{"compound": "TiTa2N", "space_group": "P4/nmm", "method": "PET-OMAD-S (machine-learned potential)", "lowest optical phonon at the zone centre (negative if imaginary) [cm⁻¹]": 69.86}
{"compound": "MgZn2O3", "space_group": "I-4m2", "system": "-1.5% biaxial strain in the (110) plane", "method": "PBEsol", "computed smallest direct gap [eV]": 1.355, "experimental value": "MgZn2O3 (alloy, P63mc): band gap 3.99 eV (film, optical transmission)"}
{"compound": "AlAsGeSe", "space_group": "P3m1", "method": "HSE06+D3", "lowest optical phonon at the zone centre (negative if imaginary) [cm⁻¹]": 60.82}
{"compound": "face-centered cubic iridium", "system": "-0.8% biaxial strain in the (111) plane", "method": "GFN1-xTB (tight binding)", "volume [Å³ per atom]": 15.1, "experimental value": "unstrained Ir (Fm-3m): volume 14.15 Å³/atom (diffraction)"}